DFT results

orthorhombic Pb2SnTeO4Br2 (space group Amm2, no. 38), +2.4% (100) biaxial strain, out-of-plane dimension fixed
functional: r2SCAN+SOC
average electron effective mass: 0.37 m₀

rhombohedral Ni3Pt2Fe3 (space group R3m, no. 160)
functional: EAM (force field)
bulk modulus B0: 157 GPa

rhombohedral AlIn3GaN5 (space group R3m, no. 160), uniaxial [11-20] strain of -2.25%
functional: HSE
cell parameter a: 3.369 angstrom
lattice constant c: 41.73 angstrom
crystallographic density Dx: 6.309 g/cm³
average nearest-neighbor distance: 2.010 angstrom
shortest Ga–neighbor distance in the first coordination shell: 1.919 angstrom
longest Ga–neighbour distance in the first coordination sphere: 2.044 angstrom

orthorhombic Ag3FeF7 (space group Cmmm, no. 65), under +5.4% shear between [100] and [001]
functional: GGA-PBEsol
magnetic moment: 0.36 μB per atom

orthorhombic MgSiB4 (space group Immm, no. 71)
functional: r²SCAN
crystallographic density Dx: 2.945 g/cm³
average nearest-neighbor distance: 1.966 angstrom

tetragonal CdGdAsO (space group P4/nmm, no. 129), cell parameters taken from GdZnAsO
functional: HSE
remark: doubtful: the k-points may have missed a band edge, or a crossing of bands
calculated bandgap energy: 1.89 eV

tetragonal Gd3Si2 (space group P4/mbm, no. 127)
functional: HSE
E_f: -0.73 eV per atom

monoclinic Ti3Zr2Si4 (space group P2_1/c, no. 14)
functional: MS-PBEl
remark: doubtful: it includes the strain energy of another functional's geometry
E_f: -0.89 eV per atom

trigonal Ga2B2N3As (space group P3m1, no. 156), external pressure of 4 GPa
functional: LDA
average DOS within approximately ±0.2 eV of the Fermi level: 0.203 states/eV per atom

tetragonal In2CuSbSe2 (space group I-4m2, no. 119)
functional: HSE
E_f: -0.42 eV per atom

rhombohedral bismuth iron oxide (space group R3m, no. 160)
functional: GGA-PBEsol
magnetic moment: 0.65 μB per atom
experimental value: BiFeO3 (perovskite): saturation moment per atom = 0.01 μB (in a saturating field, 5 K, weak ferromagnetism of canted antiferromagnet, epitaxial film, SQUID magnetometry)

Ti4TaC5 (space group I4/m)
functional: r²SCAN
mean atomic volume: 10.3 Å^3/atom

rhombohedral BiInNaCs (space group R3m, no. 160)
functional: HSE
average electron effective mass: 0.33 m₀

monoclinic Si2H2Cl4 (space group P2_1/c, no. 14), external pressure of 4 GPa
functional: HSE06+D3
calculated smallest direct gap: 5.752 eV

tetragonal PtIrFe6Ti8 (space group I4/mmm, no. 139)
functional: v2-sregTM
average DOS within approximately ±0.4 eV of the Fermi level: 0.759 states/eV per atom

orthorhombic Ga2CoHf (space group Cmcm, no. 63), +2% (100) biaxial strain, out-of-plane dimension fixed
functional: r2SCAN+SOC
average DOS within approximately ±0.2 eV of the Fermi level: 0.417 states/eV per atom

orthorhombic BiNi2SbO8 (space group Imm2, no. 44)
functional: r2SCAN+rVV10
remark: doubtful: it includes the strain energy of another functional's geometry
E_f: -1.18 eV per atom

tetragonal IrCoV2Si2 (space group P-4m2, no. 115), uniaxial [110] strain of -1%
functional: HSE
mean atomic volume: 14.0 Å^3/atom

SrTaB4 (space group P6/mmm)
functional: r²SCAN
E_f: -0.43 eV per atom

rhombohedral BiRbSTe (space group R3m, no. 160)
functional: SevenNet-0 (machine-learned potential)
bulk modulus B0: 27 GPa

monoclinic NiCoRu6Mo4 (space group Cm, no. 8), uniaxial [001] strain of -0.75%
functional: r²SCAN
mean atomic volume: 13.7 Å^3/atom

tetragonal Al3Ru4Ti (space group P4/mmm, no. 123)
functional: r²SCAN
E_f: -0.79 eV per atom

rhombohedral In2Sr3O4Te2 (space group R-3m, no. 166)
functional: rVV10
cell parameter a: 3.655 angstrom
lattice constant c: 59.56 angstrom
crystallographic density Dx: 5.867 g/cm³
average nearest-neighbor distance: 2.683 angstrom
shortest Sr–neighbor distance in the first coordination shell: 2.550 angstrom
longest Sr–neighbour distance in the first coordination sphere: 2.593 angstrom

tetragonal Ga2Zr3 (space group P4/mbm, no. 127)
functional: GGA-PBEsol
average DOS within approximately ±0.2 eV of the Fermi level: 1.053 states/eV per atom

Na4C4P3N (space group Pmm2)
functional: GGA-PBEsol
E_f: 0.51 eV per atom

hexagonal PuNaCO5 (space group P6_3/mmc, no. 194)
functional: HISS
magnetic moment: 0.38 μB per atom

Au3Mg (space group I4/mmm)
functional: GGA-PBEsol
bulk modulus B0: 135 GPa

orthorhombic Au3Cu2Sb (space group Cmmm, no. 65)
functional: HSE12s
average DOS within approximately ±0.2 eV of the Fermi level: 0.226 states/eV per atom
GH: 23.65 GPa
Hill-averaged Young's modulus: 66.28 GPa
ν (Hill average): 0.401
longitudinal wave speed cL in a polycrystal: 3.239 km s⁻¹
shear sound speed (polycrystalline): 1.317 km s⁻¹

trigonal ReNb2ZrS8 (space group P3m1, no. 156)
functional: rev-vdW-DF2
mean atomic volume: 19.6 Å^3/atom

cubic iron thiochromite (space group Fd-3m, no. 227), +1% [001] uniaxial strain, lateral dimensions fixed
functional: r²SCAN
magnetic moment: 0.29 μB per atom
experimental value: unstrained FeCr2S4 (normal spinel, Fd-3m): saturation moment per atom = 0.2686 μB (single crystal, 4.2 K, SQUID magnetometry)

trigonal Al2NbMo3N2 (space group P3m1, no. 156)
functional: r²SCAN
589 nm reflectivity: 51.67 %
refractive index n (λ = 589 nm): 4.189
extinction coefficient at 589 nm: 2.783
refractive index n (λ = 193 nm): 1.887
extinction coefficient at 193 nm: 2.582

monoclinic SnHgCu2SSe3 (space group Cm, no. 8)
functional: vdW-DF-cx
mean atomic volume: 24.4 Å^3/atom